Computed values

InGaSe3 (space group R32) by MACE-MPA-0 (machine-learned potential) => elastic constant C44 4.20 GPa
CsVBr3 (space group P63/mmc), (10-10) biaxial strain, ε = +1.5% by r2SCAN meta-GGA (remark: not the ground state) => largest spin moment on one atom 2.583 μB, energy relative to the unstrained cell 1.645 meV/atom, mean in-plane stress, positive in tension 0.521 GPa [expt.: unstrained CsVBr3 (P63/mmc): ordered moment 1.87 μB (for V, at a low temperature, by neutron scattering)]